First-principles data

When In5P2As3 (space group I-4m2) is calculated with r2SCAN-L, the calculated E_gap is 0.24 eV. When In5P2As3 (alloy, F-43m) is measured, the band gap is 0.79 eV (film, 77 K, photoluminescence).